compound & symmetry & case & expt. & method & remark & result \\
\hline
orthorhombic ZrNbCN & #51 & - & - & TM & - & reflectance R at λ = 589 nm 38.01 %; refractive index at 589 nm 2.424; imaginary refractive index (589 nm) 1.979; refractive index at 193 nm 2.187; imaginary refractive index (193 nm) 2.316 \\
trigonal TiZrTaSe₆ & #156 & - & - & r2SCAN+rVV10 & - & bulk elastic modulus 38 GPa \\
Cd4OS3 & Pmn21 & - & - & DFT-PBEsol & - & average volume per atom 22.4 Å³/atom \\
cubic In₃S₄ & #215 & - & - & DFT-HSE06 & - & formation energy per atom -0.53 eV/atom \\
monoclinic C₇H₄Cl₂O & #4 & -3% (001) biaxial strain & - & HSE06+D3 & - & calculated band gap Eg 3.76 eV \\
orthorhombic NbNiSi & #44 & - & - & vdW-DF-cx & doubtful: it includes the strain energy of another functional's geometry & formation energy per atom -0.68 eV/atom \\
InSb & Pmna & - & InSb (F-43m): formation enthalpy = -30.5 kJ/mol & DFT-PBEsol & - & formation energy per atom 0.07 eV/atom \\
cubic yttrium bismuthide (YBi) & #221 & - & - & PET-OMat-S (machine-learned potential) & without LO-TO splitting & highest-frequency Γ mode without LO–TO splitting 92 cm^-1 \\
monoclinic RuInSe₄ & #14 & - & - & DFT (LDA) & - & electronic density of states near the Fermi level (within about 0.4 eV) 0.425 states/eV per atom \\
orthorhombic Mn₂CoSi₃ & #65 & +3% uniaxial deformation along [100] & - & DFT-PBEsol & - & calculated band gap Eg 0.00 eV \\
cubic LiNbRhGa & #216 & - & - & DFT-HSE06 & - & calculated smallest valence-to-conduction band gap at the same k-point 1.520 eV; isotropic shear modulus μ (Hill approximation) 88.51 GPa; polycrystalline Young's modulus (Hill) 226.5 GPa; elastic stiffness c11 240.6 GPa; elastic stiffness c12 136.2 GPa; elastic stiffness c44 126.1 GPa \\
tetragonal Ba₂InSbO₆ & #123 & - & - & MACE-MPA-0 (machine-learned potential) & - & average volume per atom 15.1 Å³/atom \\